Simulation summary

Within r²SCAN, Hf4Ga2GeC (space group P-3m1) is found to have a crystallographic density D<sub>x</sub> of 11.02 g/cm^3, a mean nearest-neighbor separation of 2.628 angstrom, a unit cell dimension a of 3.231 angstrom, a c-axis lattice parameter of 15.64 angstrom and an average Hf-site bond length (first coordination sphere) of 2.885 angstrom. PdGeS<sub>2</sub>Se (space group C2/m) (+0.75% (010) biaxial strain) was studied in HLE17, where its calculated smallest valence-to-conduction band gap at the same k-point equals 1.708 eV. Cu9Ni2Au (space group P4/mmm) was studied in r²SCAN, where its density of states within about 0.4 eV of the Fermi energy equals 0.482 states/eV per atom. Pd<sub>2</sub>NiSn<sub>4</sub> intermetallic (space group R-3m) (+4.5% [1-100] uniaxial strain) was studied in HISS, where its density of states within about 0.2 eV of the Fermi energy equals 0.272 states/eV per atom, its energy relative to the unstrained structure equals 7.485 meV/atom and its longitudinal stress in uniaxial tension (+) or compression (−) equals 2.830 GPa. Within MN15-L, rubidium potassium ruthenium fluoride (Rb<sub>2</sub>KRuF<sub>6</sub>) (space group Fm-3m) is found to have a spin polarization near E<sub>F</sub> of -100 % and a largest local spin magnetic moment μ<sub>spin</sub> of 0.874 Bohr magnetons. C<sub>9</sub>H<sub>8</sub>ClNO<sub>3</sub> (space group P-1) was studied in GW (G₀W₀@r2SCAN), where its calculated band gap equals 5.71 eV. MgHg3S2Se2 (space group R3m) was studied in M08-HX, where its calculated smallest valence-to-conduction band gap at the same k-point equals 2.834 eV. Within rVV10, C<sub>4</sub>H<sub>4</sub>N<sub>8</sub>O<sub>2</sub> (space group P2<sub>1</sub>/c) (-1.2% [001] uniaxial strain) is found to have an average electron effective mass of 4.35 m0. Within HSE06, BaTl<sub>2</sub>Se<sub>2</sub>O<sub>8</sub> (space group R-3m) is found to have a calculated band gap of 5.48 eV. Within PBEsol, Sc2AsSb (space group P4/mmm) is found to have a mean atomic volume of 22.2 Å^3/atom. RuPtCoAl3 (space group P4mm) was studied in BLYP, where its density of states within about 0.2 eV of the Fermi energy equals 0.321 states/eV per atom, its spin polarization near E<sub>F</sub> equals 4.59 % and its largest local spin magnetic moment μ<sub>spin</sub> equals 0.317 Bohr magnetons. Within PBEsol, Fe<sub>2</sub>Co intermetallic (space group Cmcm) is found to have a calculated band gap of 0.00 eV. TaNbPd intermetallic (space group P4/nmm) ((001) in-plane biaxial strain of -4.5%, no out-of-plane cell relaxation) was studied in PET-OMat-S (machine-learned potential), where its energy relative to the unstrained structure equals 103.7 meV/atom and its mean biaxial stress (tension positive) equals -23.90 GPa. Within r²SCAN, palladium cobalt silicide (PdCo<sub>2</sub>Si<sub>4</sub>) (space group R-3m) is found to have a density of states within about 0.2 eV of the Fermi energy of 0.453 states/eV per atom. C<sub>2</sub>H<sub>3</sub>N (space group P2<sub>1</sub>/c) (at a pressure of 3 GPa) was studied in DD-r2SCANH, where its calculated band gap equals 9.87 eV. cristobalite-type GeO<sub>2</sub> (space group P4<sub>1</sub>2<sub>1</sub>2) was studied in HSE06, where its average electron effective mass equals 0.45 m0. Within MACE-MPA-0+D3(BJ) (machine-learned potential), zinc tungsten oxide (ZnWO<sub>4</sub>) (space group P2/c) (at a pressure of 5 GPa) is found to have a mean atomic volume of 11.0 Å^3/atom. As measured, ZnWO4 (P2/c) at ambient pressure has a volume of 11.03 Å³/atom (diffraction). Within SevenNet-l3i5 (machine-learned potential), V2AlO6 (space group C2/m) (remark: doubtful: it relaxed to a cell whose proportions differ from the given one's by over 8%) is found to have a Voigt–Reuss–Hill shear modulus of 17.86 GPa, a Young's modulus (Voigt–Reuss–Hill average) of 42.99 GPa, a Poisson's ratio (Hill) of 0.204, a polycrystalline longitudinal elastic wave velocity v<sub>l</sub> of 3.974 km s⁻¹, a polycrystalline transverse sound velocity of 2.424 km s⁻¹ and a θ<sub>D</sub>^el of 333.5 K. Zr<sub>2</sub>FeRh intermetallic (space group Cmmm) was studied in MACE-MPA-0 (machine-learned potential), where its K<sub>0</sub> equals 140 GPa. Within GLLB-SC, Hg2NCl (space group P63/mmc) is found to have a harmonic mean of the directional hole effective masses of 1.098 m0. B<sub>2</sub>AsSb (space group Aem2) was studied in HSE06, where its calculated band gap equals 1.44 eV. CuAgAl<sub>2</sub>S<sub>3</sub>Te (space group P1) (ordered, space group P1, 67% unlike pairs) was studied in HSE06, where its mean atomic volume equals 22.0 Å^3/atom. Within OFR2, ZrTe2 (space group P63mc) is found to have a density of states within about 0.2 eV of the Fermi energy of 0.283 states/eV per atom. Within r²SCAN, In<sub>7</sub>P<sub>4</sub>As<sub>3</sub> (space group R3m) (ordered, space group R3m, 14% unlike pairs) is found to have a calculated smallest valence-to-conduction band gap at the same k-point of 0.439 eV.